Computed values

Compound & Symmetry & Case & observed & Theory & Remark & Result \\
\hline
zinc monosulfide (ZnS) & P6$_3$mc, hexagonal & +0.8% equibiaxial strain in (11$\bar{2}$0) & unstrained ZnS (16-layer polytype, P63mc): volume 19.78 Å³/atom (diffraction) & PET-OMAD-S (machine-learned potential) & - & volume 19.4 Å3/atom \\
Hg$_6$SSe$_3$Te$_2$ & P3m1, trigonal & - & - & Stillinger-Weber (force field) & - & softest optical mode frequency at q = 0 (negative if unstable) 20.61 cm-1 \\
La$_3$Co$_2$Sn$_7$ & Cmmm, orthorhombic & - & - & GGA-PBE & - & magnetic moment per atom 0.00 μ_B/atom \\
Sr$_2$CrV$_2$O$_9$ & Cc, monoclinic & - & - & PBE+U & - & lattice parameter a 7.624 Å; lattice parameter b 16.48 Å; lattice constant c 7.065 Å; lattice angle β of the conventional cell 120.2 ° \\
h-boron nitride & - & uniaxial strain ∥ [1$\bar{1}$00]: +1.6% & unstrained BN (hexagonal, P63/mmc): a = 2.5, c = 6.7 Å, density 2.29 g/cm³ & rev-vdW-DF2 & - & lattice parameter a 2.538 Å; lattice constant c 6.553 Å; ρ 2.277 g/cm³; average nearest-neighbor distance 1.454 Å; shortest N–neighbor distance in the first coordination shell 1.454 Å; longest N bond length in the first coordination shell 1.467 Å \\
In3Ag5S4 & Cm & - & - & GGA-PBEsol & - & E$_f$ -0.02 eV atom⁻¹ \\
orthorhombic Ti2N2ClBr & Pmm2, No. 25 & +1.5% biaxial strain in the (001) plane & - & MACE-MPA-0+D3(BJ) (machine-learned potential) & without LO-TO splitting & ω$_{max}$(Γ) 550 cm-1 \\
PbAl$_2$Te$_4$ & I422, tetragonal & - & - & rev-vdW-DF2 & - & E$_f$ -0.50 eV atom⁻¹ \\
SrBi2Te4 & - & sheet & - & HSE06@PBE & - & theoretical VBM–CBM gap 1.75 eV \\
BAl$_3$As$_4$ & Amm2, orthorhombic & ordered, space group Amm2 & - & GFN1-xTB (tight binding) & - & volume 19.5 Å3/atom \\
HFeO$_2$ & Pmn2$_1$, orthorhombic & - & HFeO2 (Cmc21): volume 9.32 Å³/atom (diffraction) & SevenNet-l3i5 (machine-learned potential) & - & volume 8.6 Å3/atom \\
dicesium tin hexaiodide double perovskite & - & +1.5% biaxial strain parallel to (001), zero out-of-plane strain & - & PET-MAD-S 1.6 (machine-learned potential) & without LO-TO splitting & ω$_{max}$(Γ) 158 cm-1 \\
hexagonal zinc monoselenide & - & +2% equibiaxial strain in (0001) & - & Stillinger-Weber (force field) & - & elastic strain energy 6.589 meV per atom; ⟨σ$_∥$⟩ (tension positive) 2.382 GPa \\
GeBiSbS$_4$ & R3m, rhombohedral & - & - & rev-vdW-DF2 & - & E$_f$ -0.39 eV atom⁻¹ \\
MgZnSe2 & P3m1 & - & - & DFT-LDA & - & volume 24.2 Å3/atom \\
L10 NiCu & P4/mmm, tetragonal & uniaxial strain ∥ [110]: +1% & - & optB88-vdW & - & volume 11.3 Å3/atom \\
InScO$_3$ & Cm, monoclinic & - & - & SevenNet-l3i5+D3(BJ) (machine-learned potential) & - & volume 12.8 Å3/atom \\
vanadium(II) oxide (VO) & R$\bar{3}$m, rhombohedral & uniaxial strain ∥ [0001]: +1%, transverse dimensions constant & - & PBEsol+U & - & magnetic moment per atom 0.00 μ_B/atom \\
LaY4N5 & R-3m & +2% biaxial strain in the (0001) plane & - & PET-MAD-S 1.6 (machine-learned potential) & - & softest optical mode frequency at q = 0 (negative if unstable) 69.70 cm-1 \\
aluminum(III) oxide (Al$_2$O$_3$) & R3m, rhombohedral & uniaxial strain ∥ [0001]: -1.2% & - & rigid-ion Morse (force field) & - & elastic strain energy 1.267 meV per atom; uniaxial normal stress (compression negative) -3.809 GPa \\
alpha-cristobalite SiO2 & P43212 & +4.5% shear strain between [001] and [100] & unstrained SiO2 (P41212): highest zone-centre phonon 1196 cm⁻¹ (powder, infrared spectroscopy) & DFT-LDA & without LO-TO splitting & ω$_{max}$(Γ) 1191 cm-1 \\
TaSnS2Se2 & - & sheet & - & WC & - & near-Fermi-level density of states (DOS, window half-width ≈ 0.2 eV) 0.410 states/eV per atom \\
cryolite-type sodium hexafluoroscandate & - & -1% equibiaxial strain in (001) & - & GGA-PBEsol & - & theoretical E$_g$ (direct) 7.036 eV \\
diamond (carbon) & - & uniaxial strain ∥ [001]: -3% & unstrained C (Fd-3m): volume 5.67 Å³/atom (293 K, diffraction) & vdW-DF-cx & - & volume 5.6 Å3/atom \\
GaAlO3 & R-3 & +2.4% uniaxial strain along [0001] & - & PET-OMAD-S (machine-learned potential) & - & elastic strain energy 5.232 meV per atom; uniaxial normal stress (compression negative) 7.609 GPa \\
ordered Ge$_{0.5}$Si$_{0.5}$O$_2$ & Cc, monoclinic & - & - & GGA-PBE & - & volume 16.2 Å3/atom \\
MgSnO$_2$ & Imma, orthorhombic & uniaxial strain ∥ [010]: -3.6%, transverse dimensions constant & - & LAK & doubtful & hole conductivity effective mass (directional harmonic mean) 0.633 mₑ \\
diantimony trisulfide (Sb$_2$S$_3$) & C2/m, monoclinic & - & Sb2S3 (Pnma): volume 24.33 Å³/atom (225 K, diffraction) & PBE+D3(BJ) & - & volume 23.8 Å3/atom \\
Li5In4 & P-3m1 & +2.4% uniaxial strain along [11-20], other dimensions held & - & r²SCAN & - & longest In bond length in the first coordination shell 3.524 Å \\
Zr$_2$PbSiO$_8$ & I$\bar{4}$m2, tetragonal & - & - & r²SCAN & doubtful: it includes the strain energy of another functional's geometry & E$_f$ -2.74 eV atom⁻¹ \\
Ag3Cl2Br & I4/mmm & - & - & PET-OMAD-S (machine-learned potential) & - & c$_{44}$ 4.76 GPa; VRH Poisson's ratio 0.425; polycrystalline longitudinal elastic wave velocity v$_l$ 3.240 km s⁻¹; shear sound speed (polycrystalline) 1.168 km s⁻¹; Debye temperature (elastic) 142.9 K \\
delafossite AuAlO$_2$ & R$\bar{3}$m, rhombohedral & - & - & GGA-PBE & - & K$_0$ 173 GPa \\